Simulation summary

Calculations on Gd3PtAl5 (space group P-62m, no. 189) with r2SCAN meta-GGA yield a mass density of 7.05 g cm⁻³, an energy relative to the most stable decomposition products of 27 meV atom⁻¹, an E_coh per atom of 4.71 eV/atom and a total DOS at the Fermi energy of 0.28 per eV per atom.

With DFT (PBE), we obtain for CeSF (space group P4/nmm) a largest atom-resolved magnetic moment of 0.90 Bohr magnetons, a saturation magnetic polarisation Js of 0.00 T, a modulus of the electron spin polarization P(EF) of 0.0 % and an energetic preference for ferromagnetism over the lowest-lying alternative ordering of 0.0 meV per magnetic atom.

Calculations on KLi2Be3P3 (space group P2_1/m, no. 11) with r²SCAN+rVV10 yield an incompressibility of 46 GPa.

In the lab, YRh4B4 (P42/nmc) shows a volume of 11.59 Å³/atom (diffraction). With DFT (PBE), we obtain for CeCo4B4-type YRh4B4 a mean atomic volume of 11.8 Å³ per atom.

With a fit to the RPA's screening (on r²SCAN's bands), we obtain for LiZnPS4 (space group I-4, no. 82) a screening wavenumber of 1.24 Å⁻¹.

Calculations on Cs2Pt3Se4 (space group Fmmm, no. 69) with r²SCAN+rVV10 yield a mass density of 7.55 g cm⁻³, an energy relative to the most stable decomposition products of -9 meV atom⁻¹ and an E_coh per atom of 4.23 eV/atom.

With r2SCAN meta-GGA, we obtain for Be2AlF7 (space group P-4m2, no. 115) a ΔEf of -3.58 eV/atom.

Calculations on CH3PCl3 (space group P1, no. 1) with r²SCAN+D4 yield a ΔEf of -0.54 eV/atom.

With r2SCAN meta-GGA, we obtain for KRhHg3 (space group Pm-3m) an E_form of the lowest-energy stoichiometric antisite pair of 1.81 eV.

With PET-OMat, harmonic, on a structure that the potential relaxed and DFT didn't, we obtain for Ba2Mn2O5 (space group I4/mmm, no. 139) a MLIP-predicted lowest ω_opt(Γ) (< 0 if imaginary) of 92 1/cm, a MLIP highest zone-center phonon frequency without the non-analytical correction of 511 1/cm, a lowest cell-doubling zone-boundary phonon frequency (MLIP, imaginary modes shown as negative) of 66 1/cm, a largest imaginary phonon frequency from a machine-learning potential (given as negative, 0 if none) of 0 1/cm, an upper limit of the phonon spectrum predicted by an ML potential of 511 1/cm and an average vibrational frequency calculated with a machine-learned force field of 229 1/cm.

Calculations on V4SeS7 (space group P6_3mc, no. 186) with r²SCAN+rVV10 yield a ΔEf of -1.02 eV/atom.

With r2SCAN meta-GGA, we obtain for Cr2NiB2 (space group Immm) (no spin) a mean atomic volume of 8.7 Å³ per atom.